Calculated properties

formula; space group; system; method; calculated band gap [eV]; expt.
SiGeO4; P1; under an applied pressure of 4 GPa; hybrid DFT (HSE06); 6.6; -
SnGeSe4; C2/m; -0.75% (100) biaxial strain; N12-SX; 0.8; -
TiAg3S4; P-43m; -; SCAN; 0.0; -
GaAl2N3; Imm2; lattice fixed to that of ScAl2N3; DFT (r2SCAN); 3.1; GaAl2N3 (alloy, P63mc): band gap = 4.87 eV (film, optical transmittance and reflectance)